Computed values

Compound, Space group, Case, Functional, Remark, Electron affinity (EA) [eV], lab value
HfSn3Se8, P2/m, "sheet, 2 layers", PBE+D3(BJ), -, 5.70, -
CuPt-ordered Ga2AsSb, R3m, "(11-20) surface, 6.2 Å film", DFT (PBE), -, 4.60, -
GaAl2PAs2 (010), #44, 6.0 Å thin film, PBE+SOC, -, 4.87, -
BeZn2S2Se, P3m1, "(11-20) surface, 3.7 Å film", PW91, -, 3.06, -
SnSiGe2 (110), #122, 10.3 Å thick hydrogen-passivated film, DFT (PBEsol), -, 3.59, -
HfSSe, P21/m, "sheet, 1 layer", PW91, -, 5.15, -
ScAlN2 (11-20), #156, 5.0 Å thin film, DFT (LDA), -, 2.81, -
InGaPSb (11-20), #156, 6.3 Å thin film, DFT (PBEsol), -, 4.46, -
Pb2SeS, -, sheet, DFT (PBE), -, 3.07, -
InGaSe2, #8, "isolated sheet, thickness 1 layer", r²SCAN+D3(BJ), doubtful, 3.52, -
InGa2Al3Sb6 (100), #5, 13.3 Å thin film, DFT (LDA), -, 4.15, -
ZrO2 (100), #137, 9.0 Å thin film, HSE06@PBE, -, 1.37, ZrO2 (phase not stated): electron affinity 2.4 eV
PtPdS4, -, isolated sheet, DFT (PBEsol), -, 5.14, -
WMoS2Te2, #8, "isolated sheet, thickness 1 layer", r²SCAN+D3(BJ), doubtful, 4.73, -
Cs2RbI3 (110), #139, 3.8 Å thin film, DFT (PBEsol), -, 1.49, -
Ga2AlPAs2 (100), #119, 7.9 Å thin film, DFT (PBEsol), -, 4.21, -
SiO2, -, "slab model of the (0001) surface, thickness ~9 Å, Se replacing the outermost O atoms", DFT (PBEsol), -, 4.09, -
CdTe, -, "(10-10) film, about 12 Å thick, with Se for the outermost Te", PBEsol+D3(BJ), -, 4.55, -
B1 CaTe (001), -, 18.9 Å thin film, hybrid DFT (HSE06), -, 2.66, CaTe (Fm-3m): electron affinity 3.53 eV (temperature dependence of conductivity and thermionic emission)
GaBSb2 (11-20), #160, 6.1 Å thin film, DFT (PBEsol), -, 3.95, -
SnBiSbTe4, #160, "isolated sheet, thickness 1 layer", DFT (LDA), -, 4.47, -
SnHfO3, #148, "isolated sheet, thickness 1 layer", HSE06@PBE, -, 1.54, -
AlPN2, #12, "isolated sheet, thickness 1 layer", rev-vdW-DF2, -, 4.44, -
HgZnCl4, -, isolated sheet, DFT (PBE), -, 4.96, -